Computed values

Ba2In2Sb2P [P-1] by r²SCAN+rVV10 -> volume 31.4 Å³ per atom
Ho3Mn3Ga2Si [P-62m] by r²SCAN -> volume 19.7 Å³ per atom [observed: volume = 19.67 Å³/atom (diffraction)]
Sc3PdAl3Si2 [P-62m] by r²SCAN -> volume 17.1 Å³ per atom
Ba3Pd2Sn4 [C2/m] by r²SCAN -> volume 32.4 Å³ per atom
CaSi23 [Pm-3n] by r²SCAN -> volume 22.0 Å³ per atom
Li2TlInS4 [I-4] by r²SCAN -> volume 23.3 Å³ per atom
La2Ga2BrCl [P3m1] by r²SCAN+rVV10 -> volume 28.1 Å³ per atom
CsKVCl6 [Cm] by r²SCAN+U+rVV10 -> volume 26.7 Å³ per atom